Calculated properties

Within PET-OMAD-S (machine-learned potential), tetragonal CuAuYSi2 [I-4m2] is found to have a volume of 17 Å³ per atom. wurtzite zinc selenide (biaxial ε_∥ = -4.5%, (10-10) plane) was studied in Stillinger-Weber (force field), where its volume equals 22 Å³ per atom. In the lab, unstrained ZnSe (P63mc) shows a volume of 22.39 Å³/atom (diffraction). orthorhombic Ni2YGe2 [Fmmm] was studied in DFT (PBEsol), where its volume equals 16 Å³ per atom. rhombohedral AuScO2 [R-3m] was studied in PBEsol+U, where its volume equals 14 Å³ per atom.